DFT results

- Cu5Si (space group P-62m), under uniaxial strain of -3% in the [11-20] direction, other dimensions fixed: PET-MAD-S 1.6 (machine-learned potential) energy relative to the unstrained cell 8.099 meV/atom, uniaxial stress, positive in tension -7.828 GPa
- InPb (space group P4/mmm), keeping the InSn lattice: SevenNet-0 (machine-learned potential) lowest optical phonon at the zone centre (negative if imaginary) 39.82 cm⁻¹
- CuCdAlTe3 (space group Cm): PBEsol calculated band gap 0.55 eV
- Al2As3B (space group P3m1), -1% [0001] uniaxial strain: r²SCAN calculated smallest direct gap 0.689 eV
- TlHSnF6 (space group P1): PBEsol lattice constant a 4.849 Å, density 4.791 g/cm³, mean distance to the nearest neighbour 1.757 Å
- AuBa (space group P63/mmc): TM energy of formation -0.47 eV per atom
- Au3Cu (space group Pm-3m), +2% biaxial strain in the (110) plane: mBEEF volume 15.9 Å³ per atom [expt.: unstrained Au3Cu (Pm-3m): volume 17.07 Å³/atom (diffraction)]
- CdCuLu (space group P63/mmc): PBEsol density of states within about 0.2 eV of the Fermi level 0.600 states/eV per atom, shear modulus (Hill average) 27.28 GPa, Young's modulus (Hill average) 73.40 GPa, Poisson's ratio (Hill average) 0.345, longitudinal speed of sound in a polycrystal 3.368 km/s, transverse speed of sound in a polycrystal 1.637 km/s
- rutile VO2 (space group P42/mnm): r²SCAN (remark: doubtful) lowest optical phonon at the zone centre (negative if imaginary) -293.2 cm⁻¹
- MgTe (space group R-3m), +2% [11-20] uniaxial strain: r2SCAN+D3(BJ) lowest optical phonon at the zone centre (negative if imaginary) 62.41 cm⁻¹
- Cd5S2Te4Zn (space group P3m1): HSE06 calculated band gap 1.04 eV
- Pd5Sn7 (space group I4mm): r2SCAN+SOC density of states within about 0.4 eV of the Fermi level 0.357 states/eV per atom
- AlB2 (space group P6/mmm): PBEsol (remark: doubtful) resistivity from phonons at 300 K (in the basal plane) 3.796 μΩ cm, resistivity from phonons at 300 K (along c) 3.264 μΩ cm, electron-phonon coupling constant λ 0.424
- MgAl2Te4 (space group I-4): N12 (remark: without LO-TO splitting) top optical phonon 331 cm⁻¹
- GaBNSb (space group Cm): r²SCAN lattice constant a 5.984 Å, lattice constant b 3.457 Å, lattice constant c 5.833 Å, density 5.954 g/cm³, mean distance to the nearest neighbour 1.861 Å, mean distance from Sb to its 3 nearest neighbours 2.234 Å
- Co2HfSi2 (space group I4/mmm), -2% isotropic strain within the (110) plane: HISS calculated band gap 0.00 eV
- BiF4Fr2H2Rb (space group I4/mmm): HSE12 volume 24.3 Å³ per atom
- HMg2P (space group R-3m): vdW-DF energy of formation -0.57 eV per atom
- CSc2 (space group P-3m1), -1% isotropic strain within the (0001) plane: PET-OMat-S (machine-learned potential) (remark: without LO-TO splitting) top optical phonon 466 cm⁻¹
- AlGaMgS2SeTe (space group P1): SOGGA calculated band gap 1.94 eV
- D022 Pd3Ta: r2SCAN+SOC volume 15.2 Å³ per atom [expt.: volume 15.01 Å³/atom (diffraction)]
- MgNY3 (space group Pm-3m): MACE-MPA-0 (machine-learned potential) lowest optical phonon at the zone centre (negative if imaginary) 104.0 cm⁻¹
- V2Tl (space group I4/mmm): optB88-vdW energy of formation 0.28 eV per atom
- CaGeO6Y2 (space group R-3): PBEsol mean electron mass 0.48 electron masses
- PtSi4C4Sn (space group P3m1), +0.5% biaxial strain in the (11-20) plane: MS2 density of states within about 0.2 eV of the Fermi level 0.153 states/eV per atom
- AlAs2In3Sb2 (space group R3m), +1.2% isotropic strain within the (0001) plane: r²SCAN volume 30.8 Å³ per atom
- Au2GeHgTe4 (space group I-42m): r²SCAN volume 31.7 Å³ per atom
- Al2Au2CuSc2Zn (space group P-4m2): GAM density of states within about 0.2 eV of the Fermi level 0.242 states/eV per atom
- Ra3SrS4 (space group Cmmm): PBEsol calculated band gap 2.06 eV
- ilmenite NiTiO3 (space group R-3), +3% uniaxial strain along [1-100]: r²SCAN (remark: not the ground state) net moment 0.40 μB per atom [expt.: unstrained NiTiO3 (R-3): saturation moment per atom 0.446 μB (in a saturating field, 1.5 K, pulsed-field magnetisation)]
- AsBiOS2 (space group Ima2): HSE06 calculated smallest direct gap 1.493 eV, hole mass (harmonic mean over directions) 0.564 m_e
- AgCN (space group P6mm): r2SCAN+D3(BJ) calculated band gap 1.62 eV